Computed values

iridium zinc boride (Ir4ZnB3) in Pmmm, orthorhombic
functional: r²SCAN
E_f: -0.3 eV per atom

MoNF3 in P-1, triclinic
functional: r²SCAN+rVV10
E_f: -2.0 eV per atom

AgSbI in P-1, triclinic
functional: r²SCAN+rVV10
E_f: -0.1 eV per atom

TbCsP4O12 in P2_1, monoclinic
functional: r²SCAN
E_f: -2.7 eV per atom

lanthanum phosphide (La3P2) in P-3m1, trigonal
functional: r²SCAN+rVV10
E_f: -1.4 eV per atom

SnSe1.481Te0.519 in P-3m1, trigonal, random solid solution
functional: r²SCAN+rVV10
E_f: -0.4 eV per atom

Ga2Te5 in Cc
functional: r²SCAN+rVV10
E_f: -0.3 eV per atom

kesterite ZnAg2SiSe4
functional: r²SCAN
E_f: -0.5 eV per atom

CaVCrO4 in P2_1/c, monoclinic, random solid solution
functional: r²SCAN+U
E_f: -2.8 eV per atom

calcium copper silicide (Ca2CuSi) in R3m, rhombohedral
functional: r²SCAN+rVV10
E_f: -0.4 eV per atom

titanium nitride (Ti4N5) in I4/m, tetragonal
functional: r²SCAN
E_f: -1.7 eV per atom

Co0.75Ga0.25Pt3 in Pm-3m, cubic, random solid solution
functional: r²SCAN
E_f: -0.2 eV per atom

Ni0.667Co2.333V2O8 in Cmce, orthorhombic, random solid solution
functional: r²SCAN+U
E_f: -1.9 eV per atom

lanthanum aluminum oxide (LaAl3O6) in C2/c, monoclinic
functional: r²SCAN
E_f: -3.4 eV per atom

indium tantalum selenide (InTaSe2) in P-6m2, hexagonal
functional: r²SCAN
E_f: -0.7 eV per atom

Zn0.75Mg1.25PN3 in Cmc2_1, orthorhombic, random solid solution
functional: r²SCAN
E_f: -0.9 eV per atom

PbLa2At2 in P-3m1, trigonal
functional: r²SCAN+rVV10
E_f: -1.2 eV per atom

yttrium carbide (Y3C2) in P-3m1, trigonal
functional: r²SCAN+rVV10
E_f: -0.4 eV per atom

Ti4SiN3 in P6_3/mmc, hexagonal
functional: r²SCAN
E_f: -1.6 eV per atom

calcium manganese chloride (Ca3MnCl8) in R-3m, rhombohedral
functional: r²SCAN+U+rVV10
E_f: -2.4 eV per atom

chalcopyrite AlAgSe2 in I-42d, tetragonal
functional: r²SCAN
E_f: -0.7 eV per atom

Nb3Te0.5Bi0.5 in Pm-3n, cubic, random solid solution
functional: r²SCAN
E_f: -0.1 eV per atom

rock-salt CaS in Fm-3m
functional: r²SCAN
E_f: -2.5 eV per atom
experiment: formation enthalpy = -480 kJ/mol (298 K)

CuIn0.625B0.375S2 in I-42d, tetragonal, random solid solution
functional: r²SCAN
E_f: -0.5 eV per atom

calcium cadmium bromide (Ca2CdBr6) in C2/m, monoclinic
functional: r²SCAN+rVV10
E_f: -1.9 eV per atom

Heusler ScCu2In in Fm-3m
functional: r²SCAN
E_f: -0.4 eV per atom

W3O11P in P2_12_12_1, orthorhombic
functional: r²SCAN
E_f: -2.3 eV per atom

Ca(NH2SO3)2·4H2O in C2/c, monoclinic
functional: r²SCAN+rVV10
E_f: -1.2 eV per atom

Y5.333In0.667WO12 in R-3, rhombohedral, random solid solution
functional: r²SCAN
E_f: -3.4 eV per atom

V0.1Ti0.9O2 in Pnma, orthorhombic, random solid solution
functional: r²SCAN+U
E_f: -3.2 eV per atom

Nb1.5Mo1.5B2 in P4/mbm, tetragonal, random solid solution
functional: r²SCAN
E_f: -0.6 eV per atom

Pt0.65Mo0.35Se2 in P-3m1, trigonal, random solid solution
functional: r²SCAN+rVV10
E_f: -0.4 eV per atom